First-principles data

GGA-PBEsol run on FeCo₂Ni (P4/mmm, No. 123), biaxial ε_∥ = +0.5%, (100) plane finished: theoretical band gap = 0.00 eV
GGA-PBEsol run on germanium telluride, two-dimensional crystal (remark: doubtful: the gap is so narrow that the bands may be crossed or inverted) finished: theoretical band gap = 0.08 eV
LAK run on fergusonite yttrium niobate (C2/c, No. 15) finished: theoretical band gap = 4.21 eV [experiment: band gap = 4.55 eV (monoclinic fergusonite, powder, UV-vis diffuse reflectance)]
GGA-PBE run on ScTiC₂ (R3̄m, No. 166), uniaxial strain ε = +2% along [0001] finished: theoretical band gap = 0.00 eV
WC run on fcc nickel, NM calculation finished: theoretical band gap = 0.00 eV [experiment: Ni (Fm-3m): band gap = 0 eV (a metal, no gap)]
r2SCANh run on akimotoite (MgSiO3) (R-3) finished: theoretical band gap = 7.58 eV [experiment: MgSiO3 (enstatite, Pbca): band gap = 8.8 eV (300 K, normal-incidence specular reflectance)]
rev-vdW-DF2 run on ordered W₀.₇₅Mo₀.₂₅Se₁.₅Te₀.₅ (P3m1, No. 156) finished: theoretical band gap = 0.56 eV
GGA-PBEsol run on TiBO3 (R-3c), on the lattice of LuBO3 finished: theoretical band gap = 0.00 eV